Computed values

L12 Pt₃Ga, +3% uniaxial strain parallel to [001] / revTPSS / volume 15 Å³/atom; vs observed: unstrained Pt3Ga (P4/mbm): volume 14.76 Å³/atom (diffraction)
tetragonal CoGaSn in I4mm / PET-OMat-S (machine-learned potential) / volume 18 Å³/atom
orthorhombic CoVSi₂ in Pmmm / optB88-vdW / volume 12 Å³/atom
orthorhombic Ba₂SnTiO₆ in Amm2, +1.5% uniaxial strain parallel to [001] / DFT-PBEsol / volume 14 Å³/atom
trigonal Ga₂CS in P3m1 / PET-OMAD-S (machine-learned potential) / volume 16 Å³/atom
trigonal Ni₄AlAs₃ in P3̄m1, ordered, space group P3̄m1, 25% unlike pairs / DFT-PBEsol / volume 14 Å³/atom
orthorhombic YCo₆Ge₆ in Cmcm / DFT-PBE / volume 14 Å³/atom
Ir2Ni in P-3m1 / DFT-r2SCAN / volume 13 Å³/atom
tetragonal KYHf₂O₆ in P4/mmm / MACE-MPA-0 (machine-learned potential) / volume 14 Å³/atom
argutite (GeO₂), +2.4% (001) biaxial strain / MACE-MPA-0 (machine-learned potential) / volume 10 Å³/atom; vs observed: unstrained GeO2 (P42/mnm): volume 9.26 Å³/atom (diffraction)
KO3Br in R3m, -3% biaxial strain in the (0001) plane / DFT-PBE / volume 18 Å³/atom; vs observed: unstrained KO3Br (R3m): volume 16.95 Å³/atom (diffraction)
trigonal ordered Ge₁.₅Si₁.₅N₄ in P3, +2% (112̄0) biaxial strain / DFT-PBEsol / volume 12 Å³/atom